Simulation summary

compound, space group, system, functional, V/N [Å³/atom], experiment
Au2AgAl, P4/mmm, -, hybrid DFT (HSE06), 16.8, -
cubic CoSbTe, P213, -, DFT-PBEsol, 19.6, -
orthorhombic PbZrO3, Imma, -, MACE-MPA-0 (machine-learned potential), 14.6, "PbZrO3 (Pbam): volume = 14.25 Å³/atom (300 K, diffraction)"
monoclinic B2AsP, Cm, -, vdW-DF3-opt1, 12.7, -
cubic MgHfAg2, Fm-3m, -, DFT (LDA), 17.6, -
tetragonal SrHg2Sn2, I4/mmm, -, DFT (r2SCAN), 28.5, -
monoclinic VP4, C2/c, (100) plane strained biaxially by -2.4%, HISS, 14.7, -
Mn3HgTe4, P1, +1.5% uniaxial strain along [010], DFT-PBEsol, 30.3, -
tetragonal Na2GeMoN4, I-4, -, SOGGA, 14.1, -
chalcopyrite MgSnAs2, I-42d, -, DFT-PBEsol, 27.5, -
orthorhombic ZrTiPbN2, Cmcm, -, DFT (r2SCAN), 17.7, -
monoclinic La6Sb3Se2S, C2/m, -, DFT (LDA), 29.7, -